compound & symmetry & functional & result & measured \\
\hline
NaCl (sodium chloride) & - & optB88-vdW & average volume per atom 22 Å³ per atom & volume = 22.43 Å³/atom (298 K, diffraction) \\
ZnSe (zinc selenide) & - & DFT-HSE06 & calculated band gap E$_g$ 2.3 eV & band gap = 2.58 eV (298 K) \\
Ba$_5$Nb$_4$O$_{15}$ (barium niobium oxide) & P$\bar{3}$m1, trigonal & B3LYP & unit-cell edge length a 5.858 Å; c lattice constant 11.964 Å & a = 5.79, c = 11.75 Å (Ba5Ta4O15 type) \\
chalcopyrite InCuS$_2$ & - & PBE+D3 & ΔE$_f$ -0.5 eV per atom & formation enthalpy = -222 kJ/mol (give or take 0.034, from 902 to 1,110 K, by Knudsen-cell mass spectrometry) \\